DFT results

We ran DFT-PBEsol on CoNi₃Ga₄Ge₄ (I4̄2m) (ε_[110] = -2.4%, uniaxial) and found that its electronic DOS in a window of about ±0.4 eV centered on the Fermi energy is 0.484 states/eV per atom, its ΔE vs. the undeformed cell is 4.104 meV per atom and its axial stress under uniaxial loading (tensile positive) is -3.787 GPa.
When Nb₂WMo₂ (I4/mmm) is calculated with PET-OMat-S (machine-learned potential), the atomic volume is 16.8 Å³ per atom.
When Cu₂Si (P4/nmm) is calculated with DFT-PBEsol, the enthalpy of formation is -0.02 eV atom⁻¹.
When BaCaZn (I4mm) is calculated with DFT-PBEsol, the ρ(300 K) is 42.9 micro-ohm cm.
We ran DFT (LDA) on ordered Ba₀.₅Sr₀.₅ZrO₃ (I4̄2m) (remark: doubtful) and found that its directional harmonic mean hole mass ⟨1/mh*⟩⁻¹ is 2.121 m_e.
When Sc4BiSb3S4 (I4mm) is calculated with PET-OMat-S (machine-learned potential), the enthalpy of formation is -1.18 eV atom⁻¹.
When La2Cu2GeAl (P-6m2) is calculated with DFT-PBEsol, the elastic stiffness coefficient c33 is 75.05 GPa, the elastic stiffness coefficient c44 is 30.84 GPa, the orientationally averaged unscreened plasma frequency is 3.183 eV, the intraband plasma energy for polarisation parallel to the basal plane is 3.646 eV, the c-axis unscreened plasma energy is 1.949 eV and the product of resistivity and electron mean free path, averaged over directions is 16.81 10⁻¹⁶ Ω m².
When Si₆CSn₂Ge₃ (C2) (+1.6% (001) biaxial strain, out-of-plane dimension fixed) is calculated with SevenNet-0 (machine-learned potential), the wavenumber of the lowest-lying optical phonon at the Brillouin zone centre (negative if imaginary) is 70.76 cm⁻¹.
When NaHClBr (Cm) (+0.75% (100) biaxial strain) is calculated with DFT (r2SCAN), the wavenumber of the lowest-lying optical phonon at the Brillouin zone centre (negative if imaginary) is 71.60 cm⁻¹, the orientationally averaged electronic relative permittivity εr,∞ is 2.438 and the zero-frequency electronic refractive index (directional average) is 1.561.
When LuSc₃N₄ (P4̄3m) is calculated with DFT-PBEsol (remark: without LO-TO splitting), the top zone-centre optical mode is 602 cm⁻¹.
When Sc2InYN4 (P2/m) is calculated with hybrid DFT (HSE06), the enthalpy of formation is -1.44 eV atom⁻¹.
When Sc₂InY₂N₅ (C2/m) is calculated with PET-OMAD-S (machine-learned potential), the enthalpy of formation is -1.52 eV atom⁻¹.
We ran MACE-MPA-0 (machine-learned potential) on AuNi2Zn (I-4m2) and found that its elastic stiffness coefficient c44 is 67.20 GPa, its polycrystalline Poisson's ratio ν (Hill average) is 0.355, its aggregate compressional wave velocity VP is 4.235 km s⁻¹, its shear sound speed (polycrystalline) is 2.006 km s⁻¹ and its elastic Debye temperature θD is 284.0 K.
When TiTaSi (P4/nmm) is calculated with DFT (r2SCAN), the atomic volume is 16.5 Å³ per atom.
We ran hybrid DFT (HSE06) on CaSnPb₃S₅ (Imm2) and found that its average bond length from Sn to its 6 closest atoms is 2.944 Å.
We ran optB88-vdW on ordered MgS₀.₅Se₀.₅ (R3̄m) (-1% (0001) biaxial strain) and found that its ΔE vs. the undeformed cell is 1.774 meV per atom and its average in-plane stress (tensile positive) is -1.515 GPa.
We ran hybrid DFT (HSE06) on HfGaAl₂ (I4/mmm) and found that its computed band gap Eg is 0.00 eV.
When HfTaCSb (P6̄m2) is calculated with PET-OMat-S (machine-learned potential), the enthalpy of formation is -0.55 eV atom⁻¹.
We ran PET-MAD-S 1.6 (machine-learned potential) on ordered Sr₀.₅Ca₀.₅F (R3̄m) and found that its enthalpy of formation is -3.12 eV atom⁻¹.
Measurements on unstrained Ti6O (P-31m) find a volume of 15.43 Å³/atom (diffraction). When Ti6O (P-31m) (-2% biaxial strain in the (11-20) plane) is calculated with DFT (r2SCAN), the atomic volume is 14.9 Å³ per atom.
When ordered Mg₀.₂₅Zn₀.₇₅S₀.₅Se₀.₅ (R3m) is calculated with DFT (r2SCAN), the wavenumber of the lowest-lying optical phonon at the Brillouin zone centre (negative if imaginary) is 46.04 cm⁻¹, the orientationally averaged electronic relative permittivity εr,∞ is 5.367, the zero-frequency electronic refractive index (directional average) is 2.317 and the extraordinary minus ordinary refractive index is -0.013.
When VInO2 (R-3m) is calculated with PBEsol+SOC, the computed band gap Eg is 0.00 eV.
We ran rVV10 on In₅GaSe₃S₃ (P3m1) (+0.75% (0001) biaxial strain) and found that its wavenumber of the lowest-lying optical phonon at the Brillouin zone centre (negative if imaginary) is 16.70 cm⁻¹.
We ran hybrid DFT (HSE06) on ordered MoSb₀.₅P₀.₅ (Pmn2₁) and found that its enthalpy of formation is -0.23 eV atom⁻¹.